{"compound": "AlSe", "space_group": "P6_3/mmc, hexagonal", "method": "r2SCAN+rVV10", "r2SCAN Boltzmann-transport lattice thermal conductivity κl along the best-conducting direction at 300 K [W/(m K)]": 34.31}
{"compound": "Ti3CuAl2N", "space_group": "Fd-3m, cubic", "method": "DFT-r2SCAN", "calculated energy gap [eV]": 0.0}
{"compound": "YVO4 (100) surface", "space_group": "I4_1/amd, tetragonal", "method": "DFT-r2SCAN", "ionization potential (IP) [eV]": 7.6}
{"compound": "NaCl-type LaTe", "method": "G₀W₀@r2SCAN", "G0W0 electron lifetime at 2 eV [fs]": 1.7, "inelastic mean free path (IMFP) of 2 eV electrons from G₀W₀ [nm]": 0.3, "inelastic mean free path (IMFP) of 5 eV electrons from G₀W₀ [nm]": 0.7}
{"compound": "ordered Mg0.5Zn0.5O", "space_group": "P3m1, trigonal", "method": "evGW0", "calculated energy gap [eV]": 4.7, "observed": "Mg0.5Zn0.5O (alloy, P63mc): band gap = 4.5 eV (film)"}
{"compound": "Ti3SnN2", "space_group": "P6_3/mmc, hexagonal", "method": "DFT-r2SCAN", "bulk modulus B [GPa]": 183}
{"compound": "HoAgS2", "space_group": "P4_32_12, tetragonal", "method": "r2SCANh", "high-frequency relative permittivity": 6.17, "lowest zone-centre optical mode frequency [1/cm]": 18, "ω_max(Γ) with LO–TO splitting [1/cm]": 338}
{"compound": "SbTe2 (20-21) surface", "space_group": "P-3m1, trigonal", "method": "r2SCAN+rVV10", "remark": "perhaps lowered by a distortion", "surface energy per unit area [J/m²]": 0.3}
{"compound": "Sr2Hf7O16", "space_group": "R-3, rhombohedral", "system": "temperature: 300, mass of: Sr, mass: 137.3", "method": "Boltzmann equation in r2SCAN, with Sr's mass set to 137.3", "wave-like tunneling fraction of the lattice thermal conductivity at 300 K from the Boltzmann transport equation in r2SCAN with the mass of one element altered [%]": 11.00, "Γ_4ph/Γ_total of heat-carrying phonons at 300 K (r2SCAN, BTE, mass of one element changed) [%]": 4.0, "phonon MFP at 50% κL accumulation at 300 K from the r2SCAN BTE with the atomic mass of one element modified [nm]": 45.3, "a-axis lattice thermal conductivity κ_lat at 300 K with mass substitution on one element (r2SCAN, phonon BTE) [W/(m K)]": 5.47, "phonon thermal conductivity along the b axis at T = 300 K from r²SCAN Boltzmann transport calculations with the mass of one atomic species modified [W/(m K)]": 5.47, "c-axis lattice thermal conductivity at 300 K from the Boltzmann transport equation in r2SCAN with the atomic mass of one element altered [W/(m K)]": 6.73}
{"compound": "FeSb2O6", "space_group": "P4_2/mnm, tetragonal", "method": "DFT-r2SCAN", "heat of formation [eV per atom]": -1.6}
{"compound": "ordered Cd0.8Zn0.2Se", "space_group": "R3m, rhombohedral", "method": "DFT-HSE06", "calculated smallest valence-to-conduction band separation at the same k-point [eV]": 1.57}
{"compound": "MgBe2Te3", "space_group": "Cmc2_1, orthorhombic", "system": "temperature: 900, bands: hse06, carriers: electrons, doping: 19", "method": "strained cells' levels (r2SCAN, without spin-orbit coupling)", "conduction-band deformation potential [eV]": 3.1}
{"compound": "La4SbTe7", "space_group": "P-4m2, tetragonal", "method": "r2SCAN+rVV10", "magnetic moment [Bohr magnetons per atom]": 0.0}
{"compound": "NaAcS2", "space_group": "R-3m, rhombohedral", "system": "temperature: 300, grain: 20", "method": "DFT-r2SCAN", "r2SCAN Boltzmann-transport lattice thermal conductivity κl along the best-conducting direction at 300 K [W/(m K)]": 2.46, "directionally averaged lattice thermal conductivity κl at 300 K for a monoisotopic composition (Peierls–Boltzmann equation, r2SCAN) [W/(m K)]": 2.02, "proportion of heat-carrying phonon scattering due to four-phonon interactions in an r2SCAN BTE calculation at 300 K [%]": 14.0, "Λ at κ_cum/κL = 0.5 (r2SCAN phonon BTE, 300 K) [nm]": 16.3, "lattice thermal conductivity along the a axis at 300 K from the Boltzmann transport equation with r2SCAN [W/(m K)]": 2.46, "b-axis lattice thermal conductivity at 300 K from the Boltzmann transport equation with r2SCAN [W/(m K)]": 2.46}
{"compound": "Sc5Rh", "space_group": "C2/m, monoclinic", "method": "DFT-PBEsol", "modulus of rigidity [GPa]": 36, "modulus of elasticity [GPa]": 93}
{"compound": "Mg2SnSiAs4", "space_group": "I-4", "method": "DFT-r2SCAN", "heat of formation [eV per atom]": -0.4}
{"compound": "Mg2Pt2Ga (112) surface", "space_group": "Immm, orthorhombic", "method": "DFT-r2SCAN", "E_vac − EF [eV]": 4.2}
{"compound": "Zn2Fe7O12", "space_group": "I4_1/amd, tetragonal", "method": "r2SCAN+U", "bulk modulus B [GPa]": 182}
{"compound": "InGeS3", "space_group": "P-31m", "method": "r2SCAN+rVV10", "heat of formation [eV per atom]": -0.6}
{"compound": "TaAu3", "space_group": "Pm-3m, cubic", "method": "r2SCAN, from the Fermi surface", "direction-averaged plasma frequency [eV]": 2.46}
{"compound": "Y2CuAu", "space_group": "P21/m", "method": "DFT-r2SCAN", "r2SCAN plasma frequency [eV]": 3.44, "r2SCAN resistivity of a square wire of width 8 nm at 300 K [micro-ohm cm]": 55.5, "Ziman resistivity ρe-ph at T = 77 K (r²SCAN) [micro-ohm cm]": 8.60, "Drude relaxation time at 300 K (r2SCAN) [fs]": 9.5, "temperature coefficient of the phonon-limited resistivity at 300 K in r2SCAN [% per K]": 0.347, "ratio of the largest to the smallest principal resistivity": 1.48}
{"compound": "Gd4Te7", "space_group": "P-4m2, tetragonal", "method": "r2SCAN+rVV10", "Λ at κ_cum/κL = 0.5 (r2SCAN phonon BTE, 300 K) [nm]": 12.4, "proportion of heat-carrying phonon scattering due to four-phonon interactions in an r2SCAN BTE calculation at 300 K [%]": 8.0}
{"compound": "Ba4TiO6", "space_group": "R-3c, rhombohedral", "method": "DFT-r2SCAN", "atomic volume [A^3/atom]": 17}
{"compound": "Sc2SBr2 (0001) surface", "space_group": "R-3m, rhombohedral", "method": "r2SCAN+D4", "E_vac − EF [eV]": 4.0}